Computed values

vdW-DF3-opt1 run on Zr5Si3N (P63/mcm), Hf-for-Zr substitution (8-fold site), 1 in 20 (remark: doubtful: it includes the strain energy of another functional's geometry) finished: ΔE_sub = 0.1 eV
AM05 run on La2AlSi (P21/m), (110) surface, 10.0 Å film finished: work function = 2.1 eV
PET-MAD-S 1.6 (machine-learned potential) run on Ag3Sn (I4/mmm) finished: formation enthalpy = 0.0 eV atom⁻¹ [experiment: Ag3Sn (Pmmn): formation enthalpy -18.8 kJ/mol (extrapolated from measurements at 327 to 427 K, at 298 K, by electromotive force measurements)]
v2-sregTM run on Ba2CaCdTi2Se8 (Pm) finished: CBM effective mass = 1.79 m_e
hybrid DFT (HSE06) run on YCoRuGe2 (I-4m2), (100) surface, 10.1 Å film finished: work function = 4.4 eV
DFT (r2SCAN) run on Ti4AgIn3 (Fmmm), Cd-for-In substitution (next to 4 Ag and 8 Ti), 1 in 12 finished: cell length a = 5.875 angstrom, b-axis length = 5.877 angstrom, length of lattice vector c = 17.02 angstrom, average distance from the dopant site to its 12 nearest neighbors = 2.947 angstrom, volumetric strain based on volume per atom = -0.200 %
hybrid DFT (HSE06) run on Pt2Si3 (P63/mmc) finished: DOS near EF (about ±0.4 eV) = 0.211 states/eV per atom
hybrid DFT (HSE06) run on AuInTe2 (I-42m) finished: computed direct gap Eg,dir = 1.900 eV